Simulation summary

Calculations on Fe2P-type Pt2Ge with HISS+SOC yield a volume of 15.1 Å³ per atom.
In experiments on unstrained MgGeO3 (R-3), the volume is 9.67 Å³/atom (diffraction). With HSE06, we obtain for ilmenite-type MgGeO3 (space group R-3) (+1% uniaxial strain along [0001]) a volume of 9.7 Å³ per atom.
With rev-vdW-DF2, we obtain for RePt3S8 (space group C2/m) a volume of 18.2 Å³ per atom.
With HISS, we obtain for Ti4Ru2NiAl9 (space group P4mm) (+1% uniaxial strain along [001]) a volume of 14.6 Å³ per atom.
With EAM (force field), we obtain for intermetallic TaCu5 (space group P-62m) a volume of 12.4 Å³ per atom.
Measurements on C4H5BrN2O (P-1) find a volume of 11.53 Å³/atom (293 K, diffraction). Calculations on C4H5BrN2O (space group P-1) with rVV10 yield a volume of 10.8 Å³ per atom.
With r²SCAN, we obtain for intermetallic CaPdAgSn2 (space group I-4m2) a volume of 23.7 Å³ per atom.
Calculations on SbSeBr (space group P63mc) with MACE-MPA-0+D3(BJ) (machine-learned potential) yield a volume of 30.6 Å³ per atom.
With PBEsol, we obtain for CrCdO6I (space group P-31m) a volume of 12.4 Å³ per atom.
Calculations on Mg4SSe2Te (space group I-42m) with PBEsol yield a volume of 26.8 Å³ per atom.
Calculations on yttrium scandium niobium carbide (YScNb3C4) (space group Cm) ((001) plane strained biaxially by -1.2%) with r²SCAN yield a volume of 13.3 Å³ per atom.
Calculations on Ba6MgAg (space group I4/mmm) with r2SCAN+SOC yield a volume of 51.8 Å³ per atom.
Calculations on hafnium molybdenum tungsten silicide (HfMoW2Si4) (space group Pmmm) with r²SCAN yield a volume of 15.0 Å³ per atom.
Experiment gives BaBiO3 (C2/m) a volume of 16.42 Å³/atom (diffraction). Calculations on monoclinic BaBiO3 (space group C2/m) with BLYP yield a volume of 18.2 Å³ per atom.
Calculations on hafnium tungsten nitride (HfW2N) (space group P4/nmm) with PET-OMAD-S (machine-learned potential) yield a volume of 13.7 Å³ per atom.
Calculations on magnesium cadmium mercury selenide (MgCdHgSe3) (space group C222_1) with PBEsol yield a volume of 27.8 Å³ per atom.
With HSE06, we obtain for intermetallic Ba6InAu (space group I4/mmm) a volume of 51.4 Å³ per atom.
With PBEsol, we obtain for platinum aluminum germanide (PtAl4Ge) (space group P4/mmm) a volume of 17.7 Å³ per atom.
With r²SCAN, we obtain for Nb3Ru4In (space group R-3m) (+0.75% biaxial strain in the (0001) plane) a volume of 16.0 Å³ per atom.
With HSE06, we obtain for InB3N4 (space group Amm2) a volume of 9.7 Å³ per atom.
With MACE-MPA-0+D3(BJ) (machine-learned potential), we obtain for Cs2Cu2HfSe4 (space group P1) a volume of 28.9 Å³ per atom.
Experimentally, TiSi2 (Fddd) at ambient pressure has a volume of 14.14 Å³/atom (diffraction). With CHGNet 0.3.0 (machine-learned potential), we obtain for C40 TiSi2 (pressure: 3 GPa) a volume of 13.9 Å³ per atom.
With PBEsol, we obtain for CdZn5Se4Te2 (space group P31m) ((0001) plane strained biaxially by -0.8%) a volume of 24.8 Å³ per atom.
With PET-OMat-S (machine-learned potential), we obtain for cesium osmium oxide (Cs3OsO4) (space group I4/mmm) a volume of 24.2 Å³ per atom.
With BEEF-vdW, we obtain for Sc4AsTeSeS (space group P2/m) a volume of 21.3 Å³ per atom.
With LC-ωPBE, we obtain for LiNiO6I (space group P312) a volume of 10.6 Å³ per atom.
Experimentally, CuAl2O4 (Fd-3m) at ambient pressure has a volume of 9.40 Å³/atom (diffraction). With PET-OMat-S (machine-learned potential), we obtain for CuAl2O4 spinel (pressure: 9 GPa) a volume of 9.3 Å³ per atom.
With PBEsol, we obtain for barium calcium lanthanum nitride (Ba3CaLa2N4) (space group Pm) (pressure: 6 GPa) a volume of 21.6 Å³ per atom.
Calculations on intermetallic CrMnRh4Al2 (space group P4/mmm) with SevenNet-l3i5 (machine-learned potential) yield a volume of 13.8 Å³ per atom.
With r²SCAN, we obtain for BaPd5 (space group P6/mmm) a volume of 19.4 Å³ per atom.
In the lab, In2O3 (R-3c) shows a volume of 12.61 Å³/atom (diffraction). Calculations on corundum-type In2O3 (space group R-3c) with BLYP yield a volume of 14.0 Å³ per atom.
With PBEsol, we obtain for intermetallic MgHfPtZn (space group P4/nmm) a volume of 16.9 Å³ per atom.